PET-OMat-S+D3(BJ) (machine-learned potential) run on demicheleite-(Br) (BiSBr) (space group Pnma) finished: ΔH_f = -0.75 eV/atom; vs lab value: formation enthalpy -0.581 eV per atom (give or take 0.02, at 298 K, from decomposition pressures)
GGA-PBE run on W3MoSi8 (space group Cmmm), Ga substituting for Si (next to 1 Mo, 5 Si and 4 W), 1 in 24 finished: substitutional energy = 0.57 eV